DFT results

In3BiO7 (space group Cmcm) was studied in r²SCAN, where its formation energy equals -1.5 eV per atom.
MnAuZn6 (space group P4/mmm, #123) (alternating spin-up and spin-down (110) planes) was studied in r²SCAN, where its net magnetization equals 0.0 Bohr magnetons per atom.
RbKCuP (space group P21/m, #11) was studied in HSE06, where its unit cell dimension a equals 6.122 Å, its length of lattice vector b equals 5.908 Å, its lattice constant c equals 6.530 Å, its calculated density equals 3.231 g/cc, its average nearest-neighbor distance equals 2.822 Å and its angle β between the conventional lattice vectors a and c equals 107.5 deg.
Within PBEsol+D3(BJ), a two-dimensional crystal of Sn2GeSe6 (-1% equibiaxial in-plane strain) is found to have a conduction band minimum below the vacuum level of 5.3 eV.
simple cubic phosphorus was studied in r²SCAN+D3(BJ) (remark: doubtful), where its volume equals 14 Å3/atom. Experiment gives P (Cmce) a volume of 19.03 Å³/atom (293 K, diffraction).
Ag3Cu5 (space group P2/m, #10) was studied in HSE06 (remark: doubtful: the k-mesh, or the interpolation on it, may be too coarse), where its DOS within ~0.2 eV of EF equals 0.217 states/eV per atom.
Hf3WCo2Ge3 (space group Amm2, #38) was studied in SevenNet-l3i5 (machine-learned potential), where its bulk modulus B0 equals 169 GPa.
Within r²SCAN, CoIr2Ni3Si6 (space group P4mm, #99) is found to have a DOS within ~0.4 eV of EF of 0.480 states/eV per atom.
MnIrNiAl (space group Pmmm) was studied in PBEsol, where its bulk modulus B0 equals 206 GPa.
Within HSE06, V2CrMn3 (space group R-3m, #166) (remark: without LO-TO splitting) is found to have a highest phonon wavenumber at q = 0 (without LO–TO splitting) of 416 cm-1.
Y2CoIr2Pd (space group C2/m, #12) was studied in PBEsol+DMFT (remark: not the ground state), where its largest long-lived d-shell local moment in the paramagnetic state equals 0.962 Bohr magnetons, its largest instantaneous d-shell moment m_inst equals 1.663 Bohr magnetons and its quasiparticle mass renormalization equals 1.958.
Within BEEF-vdW, C50H60N4S2 (space group P-1, #2) (under an applied pressure of 4 GPa) is found to have a volume of 8 Å3/atom. In the lab, C50H60N4S2 (P-1) at ambient pressure shows a volume of 9.71 Å³/atom (293 K, diffraction).
ordered Mg0.6Hg0.4Se (space group I-4m2, #119) was studied in LAK (remark: doubtful: it includes the strain energy of another functional's geometry), where its formation energy equals -0.9 eV per atom.
Within B3LYP, MnZnSc4Se8 (space group F-43m, #216) is found to have a net magnetization of 0.4 Bohr magnetons per atom.
Within HSE06@PBE, Mg3Cd2Zn3S8 (space group Cm, #8) (under an applied pressure of 12 GPa) is found to have a calculated direct band gap of 3.309 eV.
Within WC, ordered Nb2W2.5Mo0.5 (space group P4/mmm, #123) (uniaxial strain ∥ [100]: -2.4%) is found to have a DOS within ~0.2 eV of EF of 0.514 states/eV per atom.
Within PET-OMat-S (machine-learned potential), Zn5SnS5Se (space group Pm, #6) (remark: without LO-TO splitting) is found to have a highest phonon wavenumber at q = 0 (without LO–TO splitting) of 325 cm-1.
Within HSE03, TiTaNiAl5 (space group P2, #3) is found to have a calculated E_gap of 0.0 eV.
Ag3AsS4 (space group Pmn21) (-1% biaxial strain in the (100) plane) was studied in PBEsol (remark: doubtful: the gap is so narrow that the bands may be inverted), where its direction-averaged hole mass mh (harmonic mean) equals 0.185 m_0.
V3RhPt4 (space group Amm2, #38) (under an applied pressure of 12 GPa) was studied in OFR2, where its DOS within ~0.2 eV of EF equals 0.972 states/eV per atom.
Within EV93, strontium hafnate (SrHfO3) (space group Cmcm, #63) is found to have a calculated E_gap of 4.4 eV. When SrHfO3 (cubic perovskite, Pm-3m) is measured, the band gap is 6.1 eV.
Within SevenNet-l3i5 (machine-learned potential), AuLi4 (space group I4/m, #87) is found to have a formation energy of -0.3 eV per atom.
In6WO12 (space group R-3, #148) (+2.4% isotropic strain within the (10-10) plane) was studied in r²SCAN, where its E(ε) − E(0) equals 10.19 meV per atom and its average of the two in-plane principal stresses (tension taken as positive) equals 5.448 GPa.
Sn2Ge2C3 (space group R3m, #160) was studied in PBEsol, where its DOS within ~0.4 eV of EF equals 0.240 states/eV per atom.